trigonal InGa2BN4 (space group P3m1), 12 GPa
functional: r²SCAN
volume change: -5.569 %

orthorhombic CdZnO2 (space group Pmc21), (010) biaxial strain, ε∥ = +2.25%, ε⊥ = 0
functional: PBE+D3(BJ)
remark: without LO-TO splitting
maximum zone-center phonon frequency (no LO-TO splitting): 493 cm^-1

Bi2InSbS6 (space group R3m)
functional: LDA
cell volume per atom: 23.4 Å³ per atom

CuTaCo2 (space group P4/mmm), on the lattice of TiTaCo2
functional: r²SCAN+rVV10
D(E) averaged from about 0.2 eV below to about 0.2 eV above EF: 0.799 states/eV per atom
average vF: 3.506 10⁵ m/s
near-EF spin polarization: -20.53 %
max. atomic spin moment ms: 1.482 Bohr magnetons

orthorhombic SnSi3 (space group Fmm2), +3.6% [100]/[001] shear strain
functional: PBEsol
average nearest-neighbour interatomic distance: 2.411 Å
shortest bond length from Sn to its first coordination sphere: 2.536 Å
distance from tin to the furthest atom in its first coordination sphere: 2.620 Å

rhombohedral Y2Al2BN5 (space group R3m)
functional: vdW-DF-cx
remark: doubtful: it includes the strain energy of another functional's geometry
formation energy: -1.18 eV per atom

tetragonal Sr2ZrSnO6 (space group I4/m), (001) biaxial strain, ε∥ = +1.5%, ε⊥ = 0
functional: r²SCAN
calculated Eg: 4.57 eV

monoclinic GeSi5N8 (space group Pm), (001) biaxial strain, ε∥ = -3.6%, ε⊥ = 0
functional: PBE
electron effective mass: 0.78 m_0

rhombohedral LiAsO3 (space group R-3c)
functional: LDA
cell volume per atom: 10.2 Å³ per atom
experiment: LiAsO3 (R-3): volume 9.48 Å³/atom (diffraction)

SrScB4C4 (space group P4/m)
functional: PBEsol
calculated Eg: 0.00 eV

hexagonal Au3Ag3In2 (space group P-6m2)
functional: PW91
D(E) averaged from about 0.2 eV below to about 0.2 eV above EF: 0.350 states/eV per atom

monoclinic Bi4AsO4I (space group C2/m), ε_[001] = +1.5%, uniaxial
functional: PBEsol
strain energy: 1.135 meV atom⁻¹
uniaxial stress σ (positive in tension): 1.206 GPa